With GGA-PBE, we obtain for AlB3N2P2 in Imm2 a formation energy of -0.3 eV per atom.
With PBEsol0, we obtain for In substituting for Ga in GaAl4N5 in R3m (1 in 4) a calculated widest band gap in the vicinity of the Fermi level of 4.517 eV and a calculated electronic gap between occupied and empty levels of 4.517 eV.
With PET-OMat-S (machine-learned potential), we obtain for ordered NiS0.5Se0.5 in P-6m2 a lowest q = 0 optical phonon frequency ν_opt (minus sign if imaginary) of 96.95 1/cm.
Calculations on the ordered PbS0.5Se0.5 (100) surface in P4/nmm (8.6 Å thick layer) with GGA-PBEsol yield a calculated electronic band gap of 1.0 eV. Measurements on bulk PbS0.5Se0.5 (alloy, Fm-3m) find a band gap of 0.33 eV (300 K).